TaMoN [P4/nmm] was studied in r²SCAN+rVV10, where its volume equals 12 Å³ per atom. As measured, TaMoN (P4/nmm) has a volume of 12.34 Å³/atom (diffraction).

Within r²SCAN+rVV10, CsAlSe2 [C2/c] is found to have a volume of 33 Å³ per atom.